First-principles data

SrMnGe in P4/nmm, no. 129 by AM05 → electronic DOS in a window of about ±0.2 eV centered on the Fermi energy 0.679 states/eV per atom, electron spin polarization in an energy window around EF -31.53 %, largest local magnetic moment (spin contribution) 2.265 μB [measured: ordered moment 3.29 μB (powder, for Mn, neutron diffraction)]
TaAu4 in C2/m, on the lattice of VAu4 by HISS → calculated Eg 0.0 eV
Mg₄SeTe₃ in R3m, no. 160, (0001) plane strained biaxially by -2.4% by MACE-MPA-0 (machine-learned potential) → volume 31 Å^3/atom
monoclinic zinc tungstate by GW (G0W0@HSE06) → calculated Eg 4.9 eV
Mg₂Cd₂SSe₃ in P3m1, no. 156 by LDA → volume 26 Å^3/atom
corundum-type indium sulfide, shear strain of +1.5% between the [0001] and [11̄00] directions by r²SCAN → strain energy 0.350 meV/atom, shearing stress (τ) 0.335 GPa
Al₄BSb₅ in R3m, no. 160 by PBEsol (remark: without LO-TO splitting) → highest Γ-point phonon frequency 543 cm⁻¹
MgHg₃Te₄ in P4̄m2, no. 115 by PBEsol+U → volume 34 Å^3/atom
Al₃Y₂GaN₆ in P6̄m2, no. 187 by MACE-MPA-0 (machine-learned potential) → lowest optical phonon frequency at Γ (imaginary shown as negative) -296.2 cm⁻¹
ilmenite magnesium titanate by HSE06 → calculated Eg (direct) 5.393 eV [measured: band gap 3.7 eV (298 K)]
Ba₂Ag₂S₂Se in C2/m, no. 12, (001) plane strained biaxially by +1.5% by SevenNet-l3i5 (machine-learned potential) → volume 30 Å^3/atom
ScSbO₄ in Cmmm, no. 65, -1.6% strain applied along the [010] axis by r²SCAN → strain energy 3.268 meV/atom, uniaxial stress σ (positive in tension) -5.199 GPa